Simulation summary

Stillinger-Weber (force field) run on zinc-blende CdSe (F-43m) finished: cell volume per atom = 27.7 Å³ per atom [measured: CdSe (P63mc): volume = 28.05 Å³/atom (diffraction)]
PET-OMat-S (machine-learned potential) run on Pt2B (Pnnm) finished: ΔHf = -0.26 eV atom⁻¹
HSE06 run on KYHfTiO6 (F-43m) finished: me* = 0.51 m₀
HSE06+BSE run on Sr2LaTaO6 (C2/m), under biaxial strain of -3% in the (001) plane (remark: doubtful) finished: binding energy Eb of the lowest-energy direct exciton = 0.592 eV, index of refraction at 589 nm (excitons included) = 2.146
r2SCAN run on YPd2Al (P63/mmc), +2% biaxial strain in the (0001) plane finished: calculated energy band gap = 0.00 eV
LDA run on L12 TiCo3 (Pm-3m), under biaxial strain of +1.5% in the (110) plane finished: net spin moment = 0.00 Bohr magnetons per atom
MACE-MPA-0 (machine-learned potential) run on SrPdCuGe2 (I-4m2) finished: cell volume per atom = 19.8 Å³ per atom
HSE12s run on Cu3VSSe3 (R3m) finished: calculated energy band gap = 1.89 eV
PBEsol run on In4Ga2N3As3 (P3m1) finished: ΔHf = 0.08 eV atom⁻¹
HSE06 run on ScIrFeB2 (I-4m2) finished: near-Fermi-level density of states (DOS, window half-width ≈ 0.2 eV) = 0.263 states/eV per atom, spin polarization P close to the Fermi level = 16.53 %, maximum site-projected spin moment = 2.773 Bohr magnetons
sX-LDA run on NdY2O4Cl (P4/mmm) finished: calculated energy band gap = 2.47 eV
HSE06 run on NiAg2Cu2Ir2 (P1), Cm atomic arrangement with 46% mixed pairs (remark: doubtful: it includes the strain energy of another functional's geometry) finished: energy relative to the Cm ordering with 82% unlike pairs = -122.3 meV per atom
PBEsol run on Ca4P2ClI (R-3m) finished: cell volume per atom = 26.6 Å³ per atom
r2SCAN run on WTi2Mo2C5 (R3m), under biaxial strain of -3.6% in the (0001) plane finished: calculated energy band gap = 0.00 eV
PET-OMat-S (machine-learned potential) run on MgHgSe2 (P-4m2) finished: C44 = 22.05 GPa, VRH Poisson's ratio = 0.341, polycrystalline P-wave velocity = 3.376 km s⁻¹, isotropic aggregate VS = 1.659 km s⁻¹, Debye temperature derived from elastic moduli = 180.8 K
PET-MAD-S 1.6 (machine-learned potential) run on KHgCl3 (Pm-3m) finished: polycrystalline P-wave velocity = 3.517 km s⁻¹, isotropic aggregate VS = 1.751 km s⁻¹, Debye temperature derived from elastic moduli = 189.9 K
SCAN run on ZrNi2Sn (P6_3/mmc) finished: calculated energy band gap = 0.00 eV [measured: ZrNi2Sn (Heusler, Fm-3m): band gap = 0 eV (a metal, no gap)]
r2SCAN run on Lu3Ru2Zn4 (C2/m) finished: Debye temperature derived from elastic moduli = 233.2 K
PBEsol+DMFT run on TaCo (P4/nmm) finished: calculated energy band gap = 0.00 eV
r2SCAN50 run on AuAgF6 (P312) finished: calculated direct band gap = 3.702 eV
SevenNet-0 (machine-learned potential) run on PbInAsSe (R3m) finished: cell volume per atom = 34.3 Å³ per atom
PBEsol run on Na2Se5 (C2/m) (remark: doubtful: the gap is so narrow that the bands may be crossed or inverted) finished: calculated energy band gap = 0.03 eV
PBEsol run on Mn2CuAu3 (Cmmm) finished: cell volume per atom = 15.1 Å³ per atom
vdW-DF-cx run on NaAu5Zn (I-4m2) finished: calculated energy band gap = 0.00 eV